Simulation summary

formula  space group  system  measured  theory  remark  result
tetragonal Tl9HoTe6  I4/m  -  -  r2SCAN+rVV10  4f moments left out  net magnetic moment 0.00 μB/atom
orthorhombic Sr2Zn3O5  Immm  -  -  HSE06 with spin-orbit coupling where it matters, at 300 K  -  density-of-states mass of the electrons in HSE06 0.34 mₑ
tetragonal HfPd6Sn  P4/mmm  -  -  DFT (r2SCAN)  -  formation energy -0.70 eV/atom
monoclinic Be15RuO16  Cm  -  -  DFT (r2SCAN)  -  volume 7.3 Å³/atom
monoclinic Ga8TiGe3Br32  C2/m  -  -  rev-vdW-DF2  the magnetic order is undecided  net magnetic moment 0.05 μB/atom
monoclinic Pb2WO5  C2/m  (11-1) face  -  DFT (r2SCAN)  -  ionization energy 5.73 eV
monoclinic Hg2CdTe3  Cc  C_i  -  the study of a defect (r2SCAN+rVV10, against HSE06's band edges)  -  defect's formation energy in mid-gap, under the growth that favours it 4.74 eV; interstitial's formation energy in mid-gap, from its element 4.74 eV
ilmenite-type calcium tin oxide  -  -  band gap = 4.4 eV (powder, optical absorption)  hybrid DFT (HSE06)  -  computed band gap 4.79 eV
trigonal Li2CaO2  P-3m1  -  -  r2SCAN+U, at the excited state's structure  -  depth of Eu²⁺'s 5d level below the conduction band 0.94 eV
tetragonal CuBS2  I-42d  -  -  HSE06 with spin-orbit coupling where it matters, averaged at 300 K, over all directions  -  mean hole mass in HSE06 0.83 mₑ
orthorhombic La2Ga4O9  Pbam  -  -  hybrid DFT (HSE06)  -  computed least direct gap 4.59 eV
tetragonal Ca2HgN2  I4/mmm  -  -  QSGW with the vertex  -  band gap by QSGW with the vertex 1.45 eV; least direct gap by QSGW with the vertex 2.33 eV